Simulation summary

formula & space group & theory & remark & result & experiment \\
\hline
ordered Ta$_{0.5}$Nb$_{0.5}$C & P$\bar{6}$m2 & MACE-MPA-0 (machine-learned potential) & - & polycrystalline shear modulus in the Voigt-Reuss-Hill approximation 77.41 GPa; Young's modulus (Voigt–Reuss–Hill average) 212.9 GPa; Poisson's ratio (Voigt–Reuss–Hill average) 0.375; longitudinal sound speed in the polycrystalline material 6.400 km s⁻¹; transverse sound velocity v$_t$ of the polycrystalline aggregate 2.859 km s⁻¹; Debye temperature Θ$_D$ from the average sound velocity 407.8 K & - \\
PtNa$_2$C$_2$ & P$\bar{3}$m1 & DFT (PBE) & - & polycrystalline shear modulus in the Voigt-Reuss-Hill approximation 23.79 GPa; Young's modulus (Voigt–Reuss–Hill average) 61.68 GPa; second-order elastic constant C$_{11}$ 46.46 GPa; second-order elastic constant C$_{12}$ 18.34 GPa; second-order elastic constant C$_{13}$ 13.76 GPa & - \\
SrSeO$_3$ & P2$_1$/m & PET-MAD-S 1.6 (machine-learned potential) & - & polycrystalline shear modulus in the Voigt-Reuss-Hill approximation 28.96 GPa; Young's modulus (Voigt–Reuss–Hill average) 74.56 GPa; Poisson's ratio (Voigt–Reuss–Hill average) 0.287; longitudinal sound speed in the polycrystalline material 4.566 km s⁻¹; transverse sound velocity v$_t$ of the polycrystalline aggregate 2.495 km s⁻¹; Debye temperature Θ$_D$ from the average sound velocity 333.6 K & - \\
Sn2GeSi5 & Cm & PET-MAD-S 1.6 (machine-learned potential) & - & polycrystalline shear modulus in the Voigt-Reuss-Hill approximation 39.67 GPa; Young's modulus (Voigt–Reuss–Hill average) 100.1 GPa & - \\
Hg$_2$Cd$_3$S$_2$Te$_3$ & Cm & Stillinger-Weber (force field) & - & polycrystalline shear modulus in the Voigt-Reuss-Hill approximation 21.73 GPa; Young's modulus (Voigt–Reuss–Hill average) 56.89 GPa & - \\
AgCs$_3$O & P6$_3$/mmc & DFT-LDA & - & polycrystalline shear modulus in the Voigt-Reuss-Hill approximation 5.29 GPa; Young's modulus (Voigt–Reuss–Hill average) 14.03 GPa; second-order elastic constant C$_{11}$ 25.49 GPa; second-order elastic constant C$_{12}$ 8.87 GPa; second-order elastic constant C$_{13}$ 4.31 GPa & - \\
ZrV4N5 & R-3m & GFN1-xTB (tight binding) & doubtful: it relaxed to a cell whose proportions differ from the given one's by over 8% & polycrystalline shear modulus in the Voigt-Reuss-Hill approximation 82.06 GPa; Young's modulus (Voigt–Reuss–Hill average) 214.3 GPa; second-order elastic constant C$_{11}$ 360.0 GPa; second-order elastic constant C$_{12}$ 198.8 GPa; second-order elastic constant C$_{13}$ 77.64 GPa; second-order elastic constant C$_{33}$ 279.0 GPa & - \\
CuScSn2O6 & R3 & MACE-MPA-0 (machine-learned potential) & - & polycrystalline shear modulus in the Voigt-Reuss-Hill approximation 56.07 GPa; Young's modulus (Voigt–Reuss–Hill average) 147.2 GPa; second-order elastic constant C$_{11}$ 251.7 GPa; second-order elastic constant C$_{12}$ 128.2 GPa; second-order elastic constant C$_{13}$ 77.22 GPa; second-order elastic constant C$_{33}$ 161.8 GPa & - \\
Ni$_2$PdTiSi$_8$ & Cmmm & PET-OMat-S (machine-learned potential) & - & polycrystalline shear modulus in the Voigt-Reuss-Hill approximation 52.27 GPa; Young's modulus (Voigt–Reuss–Hill average) 137.6 GPa & - \\
Al$_2$Ti$_4$CP & P$\bar{3}$m1 & MACE-MPA-0 (machine-learned potential) & - & polycrystalline shear modulus in the Voigt-Reuss-Hill approximation 72.30 GPa; Young's modulus (Voigt–Reuss–Hill average) 183.8 GPa; second-order elastic constant C$_{11}$ 192.5 GPa; second-order elastic constant C$_{12}$ 84.46 GPa; second-order elastic constant C$_{13}$ 101.9 GPa; second-order elastic constant C$_{33}$ 263.3 GPa & - \\
Sn$_2$WHfO$_8$ & Pmmm & MACE-MPA-0 (machine-learned potential) & - & polycrystalline shear modulus in the Voigt-Reuss-Hill approximation 75.99 GPa; Young's modulus (Voigt–Reuss–Hill average) 200.7 GPa & - \\
Ga$_3$As$_2$Sb & Imm2 & PET-OMAD-S (machine-learned potential) & - & polycrystalline shear modulus in the Voigt-Reuss-Hill approximation 36.09 GPa; Young's modulus (Voigt–Reuss–Hill average) 89.80 GPa; Poisson's ratio (Voigt–Reuss–Hill average) 0.244; theoretical Vickers hardness (H$_v$, empirical model) 5.449 GPa; longitudinal sound speed in the polycrystalline material 4.431 km s⁻¹; transverse sound velocity v$_t$ of the polycrystalline aggregate 2.578 km s⁻¹ & - \\
PtCs$_2$H$_6$ & Fm$\bar{3}$m & MACE-MPA-0 (machine-learned potential) & - & polycrystalline shear modulus in the Voigt-Reuss-Hill approximation 7.94 GPa; Young's modulus (Voigt–Reuss–Hill average) 20.76 GPa; second-order elastic constant C$_{11}$ 29.23 GPa; second-order elastic constant C$_{12}$ 12.36 GPa; second-order elastic constant C$_{44}$ 7.62 GPa; Poisson's ratio (Voigt–Reuss–Hill average) 0.308 & - \\
Al$_2$YN$_3$ & P$\bar{3}$m1 & DFT (PBE) & - & polycrystalline shear modulus in the Voigt-Reuss-Hill approximation 118.5 GPa; Young's modulus (Voigt–Reuss–Hill average) 297.1 GPa; second-order elastic constant C$_{11}$ 374.8 GPa; second-order elastic constant C$_{12}$ 130.7 GPa; second-order elastic constant C$_{13}$ 80.07 GPa & - \\
Ga$_2$InPAs$_2$ & P3m1 & PET-OMAD-S (machine-learned potential) & - & polycrystalline shear modulus in the Voigt-Reuss-Hill approximation 31.37 GPa; Young's modulus (Voigt–Reuss–Hill average) 80.66 GPa; second-order elastic constant C$_{11}$ 108.2 GPa; second-order elastic constant C$_{12}$ 40.47 GPa; second-order elastic constant C$_{13}$ 35.06 GPa; second-order elastic constant C$_{33}$ 126.8 GPa & - \\
Cr1 Li6 O8 Si1 & Pm, #6 & PET-OMAD-S (machine-learned potential) & - & polycrystalline shear modulus in the Voigt-Reuss-Hill approximation 36.81 GPa; Young's modulus (Voigt–Reuss–Hill average) 92.40 GPa; Poisson's ratio (Voigt–Reuss–Hill average) 0.255; longitudinal sound speed in the polycrystalline material 6.646 km s⁻¹; transverse sound velocity v$_t$ of the polycrystalline aggregate 3.811 km s⁻¹; Debye temperature Θ$_D$ from the average sound velocity 580.7 K & - \\
Bi$_6$YNa & P4/mmm & PET-OMAD-S (machine-learned potential) & - & polycrystalline shear modulus in the Voigt-Reuss-Hill approximation 13.63 GPa; Young's modulus (Voigt–Reuss–Hill average) 37.56 GPa; second-order elastic constant C$_{11}$ 61.20 GPa; second-order elastic constant C$_{12}$ 44.33 GPa; second-order elastic constant C$_{13}$ 46.45 GPa; second-order elastic constant C$_{33}$ 62.47 GPa & - \\
TiZrSrBaO$_6$ & Pmm2 & SevenNet-l3i5 (machine-learned potential) & - & polycrystalline shear modulus in the Voigt-Reuss-Hill approximation 71.69 GPa; Young's modulus (Voigt–Reuss–Hill average) 181.6 GPa; Poisson's ratio (Voigt–Reuss–Hill average) 0.267; longitudinal sound speed in the polycrystalline material 6.445 km s⁻¹; transverse sound velocity v$_t$ of the polycrystalline aggregate 3.635 km s⁻¹; Debye temperature Θ$_D$ from the average sound velocity 498.6 K & - \\
Nb$_2$TlCsO$_7$ & P4/mmm & MACE-MPA-0 (machine-learned potential) & - & polycrystalline shear modulus in the Voigt-Reuss-Hill approximation 18.57 GPa; Young's modulus (Voigt–Reuss–Hill average) 49.80 GPa; second-order elastic constant C$_{11}$ 169.3 GPa; second-order elastic constant C$_{12}$ 3.47 GPa; second-order elastic constant C$_{13}$ 41.10 GPa; second-order elastic constant C$_{33}$ 43.11 GPa & - \\
CoCu2 & I4/mmm & MACE-MPA-0 (machine-learned potential) & - & polycrystalline shear modulus in the Voigt-Reuss-Hill approximation 59.03 GPa; Young's modulus (Voigt–Reuss–Hill average) 156.2 GPa; second-order elastic constant C$_{11}$ 259.9 GPa; second-order elastic constant C$_{12}$ 73.87 GPa; second-order elastic constant C$_{13}$ 118.5 GPa; second-order elastic constant C$_{33}$ 187.5 GPa & - \\
S & P3$_1$21 & PET-OMAD-S+D3(BJ) (machine-learned potential) & doubtful: it relaxed to a cell whose proportions differ from the given one's by over 8% & polycrystalline shear modulus in the Voigt-Reuss-Hill approximation 12.70 GPa; Young's modulus (Voigt–Reuss–Hill average) 33.10 GPa; Poisson's ratio (Voigt–Reuss–Hill average) 0.303 & S (Fddd): Young's modulus = 19.4 GPa; S (amorphous, glassy): Poisson's ratio = 0.379 (273 K); S (orthorhombic, Fddd): shear modulus = 5.3 GPa (single crystal, 298 K, isotropic average) \\
Cs$_2$Ge$_2$Cl$_3$Br$_3$ & Cm & PET-OMAD-S (machine-learned potential) & - & polycrystalline shear modulus in the Voigt-Reuss-Hill approximation 9.07 GPa; Young's modulus (Voigt–Reuss–Hill average) 22.28 GPa & - \\
MgZnNF & P3m1 & DFT (PBE) & - & polycrystalline shear modulus in the Voigt-Reuss-Hill approximation 29.59 GPa; Young's modulus (Voigt–Reuss–Hill average) 79.17 GPa; second-order elastic constant C$_{11}$ 128.7 GPa; second-order elastic constant C$_{12}$ 79.82 GPa; second-order elastic constant C$_{13}$ 60.81 GPa; second-order elastic constant C$_{33}$ 92.79 GPa & - \\
Al$_2$In$_2$PSbAs$_2$ & C2 & PET-OMAD-S (machine-learned potential) & - & polycrystalline shear modulus in the Voigt-Reuss-Hill approximation 28.51 GPa; Young's modulus (Voigt–Reuss–Hill average) 73.66 GPa; Poisson's ratio (Voigt–Reuss–Hill average) 0.292; theoretical Vickers hardness (H$_v$, empirical model) 4.305 GPa; longitudinal sound speed in the polycrystalline material 4.557 km s⁻¹; transverse sound velocity v$_t$ of the polycrystalline aggregate 2.470 km s⁻¹ & - \\
As & Pm$\bar{3}$m & PET-OMAD-S (machine-learned potential) & - & polycrystalline shear modulus in the Voigt-Reuss-Hill approximation 44.51 GPa; Young's modulus (Voigt–Reuss–Hill average) 113.1 GPa; second-order elastic constant C$_{11}$ 176.9 GPa; second-order elastic constant C$_{12}$ 34.74 GPa; second-order elastic constant C$_{44}$ 32.22 GPa; Poisson's ratio (Voigt–Reuss–Hill average) 0.271 & As (R-3m): Young's modulus = 75.8 GPa \\
Mo$_3$TiS$_8$ & P$\bar{6}$m2 & GFN1-xTB (tight binding) & doubtful: it relaxed to a cell whose proportions differ from the given one's by over 8% & polycrystalline shear modulus in the Voigt-Reuss-Hill approximation 20.91 GPa; Young's modulus (Voigt–Reuss–Hill average) 55.52 GPa; second-order elastic constant C$_{11}$ 143.7 GPa; second-order elastic constant C$_{12}$ 46.76 GPa; second-order elastic constant C$_{13}$ 13.32 GPa & - \\
open-framework Si (Si24) & Cmcm & SCC-DFTB (tight binding) & - & polycrystalline shear modulus in the Voigt-Reuss-Hill approximation 49.57 GPa; Young's modulus (Voigt–Reuss–Hill average) 124.5 GPa; Poisson's ratio (Voigt–Reuss–Hill average) 0.256; theoretical Vickers hardness (H$_v$, empirical model) 7.485 GPa; longitudinal sound speed in the polycrystalline material 8.444 km s⁻¹ & Si (Fd-3m): shear modulus = 65.97 GPa (298 K), microindentation hardness = 1100 kgf/mm² (293 K, as cast), longitudinal speed of sound = 8.95 km/s (298 K, isotropic average from elastic moduli); Si (cubic, Fd-3m): Poisson's ratio = 0.28; Si (phase not stated): Young's modulus = 160 GPa (membrane material) \\
WSSe & P$\bar{3}$m1 & PBE+D3(BJ) & - & polycrystalline shear modulus in the Voigt-Reuss-Hill approximation 46.58 GPa; Young's modulus (Voigt–Reuss–Hill average) 111.6 GPa; second-order elastic constant C$_{11}$ 226.2 GPa; second-order elastic constant C$_{12}$ 43.97 GPa; second-order elastic constant C$_{13}$ 11.96 GPa & - \\
In3As2Sb & Cm & SevenNet-0 (machine-learned potential) & - & polycrystalline shear modulus in the Voigt-Reuss-Hill approximation 13.68 GPa; Young's modulus (Voigt–Reuss–Hill average) 36.81 GPa; Poisson's ratio (Voigt–Reuss–Hill average) 0.345; theoretical Vickers hardness (H$_v$, empirical model) 2.066 GPa; longitudinal sound speed in the polycrystalline material 3.285 km s⁻¹; transverse sound velocity v$_t$ of the polycrystalline aggregate 1.598 km s⁻¹ & - \\
ScInCu$_2$O$_4$ & P$\bar{3}$m1 & MACE-MPA-0 (machine-learned potential) & - & polycrystalline shear modulus in the Voigt-Reuss-Hill approximation 36.15 GPa; Young's modulus (Voigt–Reuss–Hill average) 98.79 GPa; second-order elastic constant C$_{11}$ 175.5 GPa; second-order elastic constant C$_{12}$ 71.13 GPa; second-order elastic constant C$_{13}$ 86.01 GPa; second-order elastic constant C$_{33}$ 316.1 GPa & - \\
wurtzite GaSb & - & PET-MAD-S 1.6+D3(BJ) (machine-learned potential) & - & polycrystalline shear modulus in the Voigt-Reuss-Hill approximation 31.51 GPa; Young's modulus (Voigt–Reuss–Hill average) 78.54 GPa; second-order elastic constant C$_{11}$ 96.40 GPa; second-order elastic constant C$_{12}$ 34.83 GPa; second-order elastic constant C$_{13}$ 21.60 GPa; second-order elastic constant C$_{33}$ 116.0 GPa & GaSb (F-43m): shear modulus = 34.2 GPa (isotropic average of measured elastic constants); GaSb (zincblende, F-43m): Young's modulus = 88 GPa (isotropic polycrystal average) \\
BiSc & Fm$\bar{3}$m & PET-OMat-S (machine-learned potential) & - & polycrystalline shear modulus in the Voigt-Reuss-Hill approximation 26.03 GPa; Young's modulus (Voigt–Reuss–Hill average) 67.75 GPa; second-order elastic constant C$_{11}$ 124.0 GPa; second-order elastic constant C$_{12}$ 23.22 GPa; second-order elastic constant C$_{44}$ 16.18 GPa & - \\